silver tetrafluoroaurate (No. 140) (-2% biaxial strain in the (001) plane) was studied in vdW-DF-cx, where its energy relative to the unstrained cell equals 1.967 meV/atom and its mean in-plane stress, positive in tension equals -1.048 GPa.
Within PBE+D4, In8Te2Se3S3 (No. 156) is found to have a calculated smallest direct gap of 0.153 eV.
Within optB88-vdW, AgInTcCl6 (No. 146) is found to have a volume of 23.8 Å³/atom.
RuSbS (No. 14) (-0.75% uniaxial strain along [010]) was studied in PET-MAD-S 1.6 (machine-learned potential), where its energy relative to the unstrained cell equals 0.770 meV/atom and its uniaxial stress, positive in tension equals -1.855 GPa.
Within DFT (LDA), W3NbS4Te4 (P3m1) (remark: doubtful) is found to have a density of states within about 0.4 eV of the Fermi level of 0.247 states/eV per atom.
Within DFT-PBE, ScInSi2O7 (No. 5) is found to have an energy of formation of -2.63 eV/atom.
Within rev-vdW-DF2, Sn5Ge3O8 (No. 8) (at 1.5 GPa) is found to have a mean electron mass of 0.36 m_e.
Within DFT-PBEsol, Mg2Zn3O5 (No. 44) (-4.5% uniaxial strain along [100]) (remark: doubtful) is found to have a hole mass (harmonic mean over directions) of 0.781 m_e.
Experimentally, PdCu3 (Pm-3m) has a volume of 12.56 Å³/atom (diffraction). Within MS2, L12 PdCu3 (No. 221) is found to have a volume of 12.2 Å³/atom.
Sn4S3Te (No. 166) was studied in r²SCAN+rVV10 (remark: doubtful: it includes the strain energy of another functional's geometry), where its energy of formation equals -0.42 eV/atom.
Within DFT (LDA), PtNiGeSi (P4mm) (remark: doubtful: it includes the strain energy of another functional's geometry) is found to have an energy of formation of -0.41 eV/atom.
Pb3SnS4 (No. 123) (+0.8% biaxial strain in the (110) plane) was studied in PBE0, where its calculated band gap equals 0.40 eV.
CoPt2RuSi4 (No. 6) (at 3 GPa) was studied in DFT (r2SCAN), where its volume equals 13.6 Å³/atom.
Co3PtNi4Si4 (No. 6) (+3.6% shear strain between [010] and [100]) was studied in vdW-DF, where its density of states within about 0.4 eV of the Fermi level equals 0.624 states/eV per atom.
Within DFT-PBE, Ba2ZrTaO6 (P4/mmm) (-2% uniaxial strain along [100]) is found to have a lattice constant c of 8.411 Å, a density of 7.404 g/cm³, a mean distance to the nearest neighbour of 2.230 Å, a shortest distance from O to its first shell of neighbours of 2.040 Å, a longest distance from O to its first shell of neighbours of 2.166 Å and a mean transverse strain of 0.461 %.
Experimentally, unstrained Co (Fm-3m) has a volume of 11.17 Å³/atom (diffraction). Within DFT-PBE, Co (Fm-3m) (+0.5% biaxial strain in the (110) plane) is found to have a volume of 10.9 Å³/atom.